hexagonal GeC (germanium carbide) (space group P6₃/mmc) was studied in LDA, where its calculated band gap equals 0.44 eV.

Within HSEsol, orthorhombic TiUCsTe₅ (space group Pmma) (+2.4% biaxial strain in the (001) plane) is found to have a calculated band gap of 0.00 eV.

Within r²SCAN, hexagonal CeBr₃ (cerous bromide) (space group P6₃/m) is found to have a calculated band gap of 0.29 eV. In experiments on CeBr3 (P63/m), the optical gap is 3.6 eV (film, lowest absorption peak).

Within HSE, rhombohedral BiCsS₂ (space group R3m) (on the lattice of CsBiSe2) is found to have a calculated band gap of 1.61 eV. As measured, unstrained BiCsS2 (β, CsSbS2 type, P21/c) has a band gap of 1.43 eV.

Within WC, rhombohedral Pt₂Nb₃Ti₃ (space group R32) is found to have a calculated band gap of 0.00 eV.

Within HSE, MnP-type tungsten monophosphide (space group Pnma) is found to have a calculated band gap of 0.00 eV. Experimentally, it has a band gap of 0 eV (a metal, no gap).

orthorhombic In₃Ti₂Hf₃ (space group Immm) (+2.4% shear strain between [001] and [100]) was studied in HSEsol+SOC, where its calculated band gap equals 0.00 eV.

monoclinic AlBr₂I (space group C2/m) was studied in r2SCAN+D3(BJ), where its calculated band gap equals 3.40 eV.

Within HSE, monoclinic Cd₅SSeTe₃ (space group Cm) (+4.5% biaxial strain in the (001) plane, other dimensions held) is found to have a calculated band gap of 1.08 eV.

Within TPSS, hexagonal ZrClI₃ (space group P6₃mc) is found to have a calculated band gap of 2.88 eV.

monoclinic Bi₂Si₂O₇ (space group C2/m) (-0.5% biaxial strain in the (001) plane) was studied in HSE, where its calculated band gap equals 3.55 eV.

ZrTiSnS6 (space group P3m1) was studied in HSE, where its calculated band gap equals 1.32 eV.